Computed values

MACE-MPA-0 (machine-learned potential) run on MoNb2CN2 [#187] finished: B0 = 325 GPa
PET-MAD-S 1.6 (machine-learned potential) run on B2NP [#115] finished: E_f = -0.3 eV atom⁻¹
PBEsol run on AlB2As3 [#119] finished: single-crystal elastic constant C33 = 213.1 GPa, single-crystal elastic constant C44 = 83.71 GPa, VRH Poisson's ratio = 0.218, empirically predicted hardness HV = 11.41 GPa, vL (polycrystal) = 6.757 km/s, polycrystalline transverse sound velocity = 4.056 km/s
PBEsol run on Ti-Ta-Ru compound TiTaRu2 [#123] finished: density of electronic states g(E) within roughly 0.2 eV on either side of the Fermi level = 0.773 states/eV per atom, mean Fermi speed = 3.464 10⁵ m/s, modulus of rigidity (Hill average) = 86.01 GPa, E_VRH = 231.7 GPa, single-crystal elastic constant C11 = 379.1 GPa, single-crystal elastic constant C12 = 154.0 GPa
PBEsol run on rutile SnO2 [P42/mnm], -1% biaxial strain in the (001) plane finished: a = 4.723 angstrom, c-axis lattice parameter = 3.237 angstrom, mass density = 6.932 g/cm^3, average nearest-neighbor distance ⟨dNN⟩ = 2.047 angstrom, minimum first-shell distance around Sn = 2.047 angstrom, first-shell Sn bond distance (max.) = 2.071 angstrom; vs experimental value: unstrained SnO2 (cassiterite, P42/mnm): a = 4.718, c = 3.161 Å, density = 6.95 g/cm³ (single crystal)
PBEsol on HSE06 bands+SOC run on BeZnS2 (beryllium zinc sulfide) [#156], -1% uniaxial strain along [0001] finished: isotropic average of the electron mobility at T = 300 K = 78.99 cm2/V·s, μe along the stress axis at 300 K = 67.82 cm2/V·s, μn (⊥ stress, avg., 300 K) = 84.57 cm2/V·s, isotropically averaged hole mobility (T = 300 K) = 52.41 cm2/V·s, μh along the stress axis at 300 K = 38.38 cm2/V·s, average μh normal to the stress axis at 300 K = 59.43 cm2/V·s
PBEsol run on δ-Ni2Al3 [#164] finished: out-of-plane (c-axis) ρλ product = 18.75 10⁻¹⁶ Ω m²
B3LYP run on Pb4TeS3 [Pm-3m] (remark: doubtful: it includes the strain energy of another functional's geometry) finished: excess enthalpy over a mechanical mixture of Fm-3m PbTe and Fm-3m PbS = 123.2 meV atom⁻¹
r²SCAN run on AlB2-type TaB2 [P6/mmm] finished: density of electronic states g(E) within roughly 0.2 eV on either side of the Fermi level = 0.318 states/eV per atom, mean Fermi speed = 9.124 10⁵ m/s, modulus of rigidity (Hill average) = 208.5 GPa, E_VRH = 512.8 GPa, single-crystal elastic constant C11 = 622.8 GPa, single-crystal elastic constant C12 = 149.7 GPa; vs experimental value: shear modulus = 228 GPa (powder), Young's modulus = 550 GPa
PBE run on rock-salt HfC [#225], at 12 GPa finished: density of electronic states g(E) within roughly 0.2 eV on either side of the Fermi level = 0.140 states/eV per atom
PBEsol run on ordered Cd0.25Hg0.75Se [#215] finished: polycrystalline transverse sound velocity = 1.386 km/s, elastic-constant Debye temperature TD = 151.9 K
PBE run on Li3In2 [R-3m] finished: E_f = -0.3 eV atom⁻¹; vs experimental value: formation enthalpy = -130.5 kJ/mol, or -0.2705 eV/atom (298 K, solution calorimetry in liquid tin)